DFT results

Na₃ClI₂ (space group P-3m1); PBE; a-axis length 4.419 Å; unit-cell edge length c 10.84 Å; mass per unit volume 3.246 g/cm3; ⟨dNN⟩ 3.091 Å; shortest bond length from I to its first coordination sphere 3.208 Å; longest I–neighbour distance in the first coordination sphere 3.210 Å
BiSbTe3 (space group Cm), at 1 GPa; r2SCAN (remark: doubtful); D(E) averaged from about 0.2 eV below to about 0.2 eV above EF 0.037 states/eV per atom
wurtzite Si₀.₅Ge₀.₅; PET-MAD-S 1.6 (machine-learned potential); polycrystalline transverse sound velocity 3.542 km/s; Debye temperature ΘD from the average sound velocity 421.4 K
AlBNAs (space group P-6m2), under biaxial strain of +1% in the (0001) plane; PET-OMat-S+D3(BJ) (machine-learned potential); volume 16 Å³/atom
ilmenite (TiFeO₃), under biaxial strain of +3% in the (0001) plane; PBE; volume 11 Å³/atom [experiment: unstrained TiFeO3 (R-3): volume 10.53 Å³/atom (diffraction)]
CaSc₂Si₂O₈ (space group P-3c1); vdW-DF-cx (remark: doubtful); orientationally averaged effective hole mass (harmonic average) 3.640 m₀
YLuCl₆ (space group C2), under uniaxial strain of -1% in the [100] direction; LDA; computed band gap 4.4 eV
LaNi2Sn2 (space group I4/mmm); SCAN; D(E) averaged from about 0.2 eV below to about 0.2 eV above EF 0.759 states/eV per atom
Al₄ZrC₄ (space group P-3m1), at 4 GPa; PBE; volume 12 Å³/atom
Ba₃ZnP₂S (space group P4/mmm), at 1.5 GPa; PBE; computed minimum direct energy gap 0.730 eV
Li₂HCl (space group R-3m), under uniaxial strain of +1% in the [1-100] direction; PBE0@PBE; computed band gap 5.7 eV
KInOSe (space group Pmm2), under uniaxial strain of +2.4% in the [100] direction; PBEsol; D(E) averaged from about 0.2 eV below to about 0.2 eV above EF 0.125 states/eV per atom; energy relative to the unstrained structure 3.217 meV atom⁻¹; stress along the uniaxial loading direction (positive for tension) 1.811 GPa